First-principles data

When CaVSiO5 in P2_1/c is calculated with HSE, the calculated minimum vertical gap between the valence and conduction bands is 2.79 eV. Measurements on Ge (Fd-3m) find a surface energy of 1.06 J/m² ({111} implied). When the (11-23) surface of 4H-Ge in P63/mmc is calculated with r²SCAN, the specific surface energy is 1.2 J/m^2. When NaZnAs in Pnma is calculated with r²SCAN, the compression modulus is 54 GPa. We ran r²SCAN on aluminum vanadate in Cmcm and found that its rigidity modulus is 76 GPa and its Young's modulus (Y) is 188 GPa. We ran r²SCAN on ZrSi2N4 in P6_1 and found that its crystal density is 4.01 g cm⁻³, its signed distance to the hull of all other phases (positive above) is 117 meV atom⁻¹ and its atomisation energy per atom is 6.22 eV/atom. We ran r2SCAN+DMFT at 600 K with a fixed double counting on Ti3Mn4Al in P4/mmm (double counting: fixed, bands: r2scan, kelvin: 600) and found that its relative DMFT spectral weight of the magnetic ions at the poorer gap edge (taken as 0 for no gap or a gap set by a wide band) is 0.00 %. We ran SCAN on MgBe2P2 in P-3m1 and found that its crystal density is 2.45 g cm⁻³. When SbAs (R3m) is measured, the band gap is 0 eV (metallic, no gap). We ran HSE on SbAs in P213 and found that its calculated band gap is 1.1 eV. When YSc4N5 in P6_3/mmc is calculated with r²SCAN, the volume is 14 A^3/atom. When the Mn4CuZnGa2 (01-15) surface in R-3m is calculated with r²SCAN (remark: perhaps lowered by a distortion), the specific surface energy is 1.4 J/m^2. When the MoCo (11-2) surface in P2_1/m is calculated with r²SCAN, the workfunction is 4.5 eV. We ran diffusion Monte Carlo on cohesion (with LDA's fixed nodes, against r2SCAN) on NaAl(CO3)2 in R-3 and found that its DMC correction to E_coh is -0.02 eV/atom. When Ba3Zn2O5 in C2/c is calculated with r²SCAN, the calculated minimum vertical gap between the valence and conduction bands is 2.50 eV. When Al2RhSe5 in Pmn2_1 is calculated with r2SCAN+rVV10, the net magnetization is 0.0 Bohr magnetons per atom. When MgSi in Cmcm (no spin) is calculated with r²SCAN, the volume is 21 A^3/atom. We ran HSE on YWN3 in R3c and found that its calculated band gap is 2.5 eV. When BaCr2RuO6 in Ama2 is calculated with r2SCAN+U, the heat of formation is -2.2 eV/atom. When Ba3Si2B6O16 in P-1 is calculated with r²SCAN, the compression modulus is 87 GPa. We ran r²SCAN on Nb2Cu2B in C2/c and found that its crystal density is 8.29 g cm⁻³, its signed distance to the hull of all other phases (positive above) is 75 meV atom⁻¹, its atomisation energy per atom is 5.66 eV/atom and its total DOS at the Fermi energy is 0.42 per eV per atom. When AlPO4 (P3121) is measured, the volume is 12.86 Å³/atom (diffraction). We ran r²SCAN on aluminum phosphate in P2_1/c and found that its volume is 10 A^3/atom. We ran HSE06+D3 on Ti8OsCu2Te in P3m1 and found that its volume is 15 A^3/atom. When Y2CrZrO6 in P2_1/c is calculated with r²SCAN (remark: not an altermagnet), the transport spin polarization for the optimal current direction is 0.00 %, the maximum altermagnetic spin splitting is 0.00 eV and the average altermagnetic (AM) splitting of opposite-spin bands is 0.000 eV. We ran r2SCAN+rVV10 on Cu4Bi2O in C2/m and found that its net magnetization is 0.0 Bohr magnetons per atom. We ran r²SCAN on the gadolinium hafnate (111) surface in Fd-3m and found that its specific surface energy is 1.2 J/m^2.